First-principles data

Task: estimate the HSE06@PBE result for the (11-20) surface plane of ordered Cd0.75Zn0.25Se [P3m1] (6.3 Å film).
Answer: valence band maximum below the vacuum level 6.44 eV

Task: estimate the DFT-PBE result for the (101) surface plane of NiRuSi4 [P4/mmm] (9.5 Å film) (remark: doubtful: it includes the strain energy of another functional's geometry).
Answer: surface energy σ 1.19 J/m^2

Q: What does PBE+D3(BJ) give for a two-dimensional crystal of Bi2Sb4Se2Te7 [C2/m] (1 layer)?
A: The formation enthalpy is -0.11 eV per atom.

Task: estimate the r2SCAN+rVV10 result for a (11-20) surface slab of As (about 10 Å thick).
Answer: E_vac − E_F 4.95 eV

As measured, ZrO2 (monoclinic, P21/c) has a mean surface energy of 3.4 J/m² (surface enthalpy, anhydrous surface, averaged over facets, calorimetry on nanoparticles).
Task: estimate the SevenNet-l3i5 (machine-learned potential) result for the (001) surface of ZrO2 [Pnma] (4.8 Å film).
Answer: surface energy σ 0.71 J/m^2

Q: What does PBE+D3(BJ) give for a two-dimensional crystal of Janus PtSSe [P3m1] (2 layers) (remark: doubtful)?
A: The valence band maximum below the vacuum level is 5.70 eV.

Task: estimate the rVV10 result for a two-dimensional crystal of ordered Sn0.5Ge0.5Bi2Te4 [C2/m] (2 layers).
Answer: valence band maximum below the vacuum level 5.11 eV

Task: estimate the DFT-PBE result for the (100) surface plane of orthorhombic ZnGeN2 [Pna2_1] (11.0 Å film).
Answer: valence band maximum below the vacuum level 5.48 eV

Task: estimate the DFT-PBE result for C incorporated on the N sublattice (next to 3 In and 3 Sc) in ordered Sc0.4In0.4Ga0.2N [R3m] (1 in 20) (remark: doubtful: it includes the strain energy of another functional's geometry).
Answer: substitution energy 3.30 eV

Q: What does PBE+D3(BJ) give for a neutral Ge monovacancy in GeSiCSn [P3m1] (36-atom cell)?
A: The DOS within ~0.4 eV of E_F is 0.144 states/eV per atom.

As measured, Mn2LaSi2 (I4/mmm) has an ordered moment of 2.74 μB (for Mn, 4.2 K, neutron powder diffraction).
Q: What does DFT-PBE give for Mn2LaSi2 [I4/mmm]?
A: The DOS within ~0.4 eV of E_F is 0.688 states/eV per atom, the spin polarization P close to the Fermi level is -22.54 % and the largest on-site spin moment is 1.860 μ_B.

Q: What does HSE06@PBE give for the (100) surface of HfSnO4 [Cmmm] (13.4 Å film)?
A: The electron affinity is 5.53 eV.